crystal & space group & method & remark & result & expt. \\
\hline
BaH2 (barium hydride) & No. 62 & DFT-r2SCAN & - & b 4.148 Å & a = 6.81, b = 4.168, c = 7.87 Å (powder X-ray diffraction, on the paper's own axes) \\
Heusler Ni2HfAl & - & vdW-DF3-opt2 & - & μ_spin(Ni) 0.00 μ_B & - \\
MoOCl2 (molybdenum oxydichloride) & No. 12 & PBE+U & - & E_form -1.46 eV atom⁻¹ & formation enthalpy -126 kcal/mol (298 K) \\
NaCl-type thulium arsenide & - & HSE06+D3 & - & E_form -1.82 eV atom⁻¹ & formation enthalpy -72.8 kcal/mol (NaCl structure) \\
γ-CuI & F-43m & revPBE+D3 & - & longitudinal sound velocity 3.31 km s⁻¹; transverse sound velocity 1.49 km s⁻¹; characteristic Debye temperature Θ 166 K & longitudinal speed of sound 2.797 km/s (zincblende, single crystal, 300 K, Hill average of single-crystal constants, ultrasonic pulse), Debye temperature 181 K (zincblende) \\
YAu3 & Pmmn & MACE-MPA-0 (a learned potential that was trained on PBE), at its own relaxed structure and not DFT's & - & E_form -0.72 eV atom⁻¹ & - \\
FeSi-type chromium monosilicide & - & MS2 & - & μ_spin(Cr) 1.06 μ_B & - \\
X2 phase yttrium orthosilicate & - & revPBE & of the electrons alone, at long wavelengths & refractive index n 1.86; optical anisotropy Δn 0.0261 & refractive index 1.8 (at 420 nm, at emission peak wavelength) \\